Calculations on ordered GaSb<sub>0.5</sub>P<sub>0.5</sub> (space group I-42d) with r2SCAN meta-GGA yield a volume of 24 Å³/atom.

With r2SCAN+rVV10, we obtain for ordered MgTe<sub>0.75</sub>Se<sub>0.25</sub> (space group Pmm2) a magnetic moment of 0.0 μB/atom.

With r2SCAN meta-GGA, we obtain for Rb3NaRu2O8 (space group P-3m1) a shear modulus of 17 GPa and a Young's modulus of 43 GPa.

Calculations on Bi<sub>2</sub>Ta<sub>3</sub>S<sub>6</sub> (space group P6<sub>3</sub>/mcm) with r2SCAN+rVV10 yield a bulk modulus of 79 GPa.

With GGA-PBEsol, we obtain for Nb<sub>2</sub>Cr<sub>2</sub>C<sub>3</sub> (space group C2/m) a bulk modulus of 256 GPa.

With r2SCAN meta-GGA, we obtain for Y<sub>3</sub>ZrRh<sub>4</sub> (space group P4/mmm) a bulk modulus of 128 GPa.

Calculations on K<sub>3</sub>GdF<sub>6</sub> (space group P2<sub>1</sub>/c) with an estimate of Ce³⁺'s light (PBEsol ΔSCF and a learned potential's force constants) yield an estimated Stokes shift of Ce³⁺ of 0.16 eV and an estimated width of each of Ce³⁺'s two emission bands at 300 K of 163 meV.

Calculations on the (1 0 0) ZrW<sub>2</sub> surface (space group Fd-3m) with r2SCAN meta-GGA yield a work function of 3.9 eV.